Computed values

KLiZnO2 (potassium lithium zinc oxide) in #156 | r2SCAN | volume per atom: 12.6 A^3/atom
LaSc2InN4 (lanthanum scandium indium nitride) in #139 | PBEsol | volume per atom: 13.5 A^3/atom
Sc3HF2Br3I3 in #8 | SevenNet-l3i5+D3(BJ) (machine-learned potential) | volume per atom: 22.3 A^3/atom
Si3Te4 in R-3m | vdW-DF3-opt1 | volume per atom: 25.5 A^3/atom
rock-salt SrO in #225 | PET-OMAD-S (machine-learned potential) | volume per atom: 16.8 A^3/atom [experiment: volume 14.99 Å³/atom (diffraction)]
LiMgAuSe2 (lithium magnesium gold selenide) in #49 | r2SCAN | volume per atom: 22.7 A^3/atom
intermetallic Ru2Rh in #155 | HSE06 | volume per atom: 13.3 A^3/atom
TaMoGe2Si2 in #12 | PBEsol | volume per atom: 14.6 A^3/atom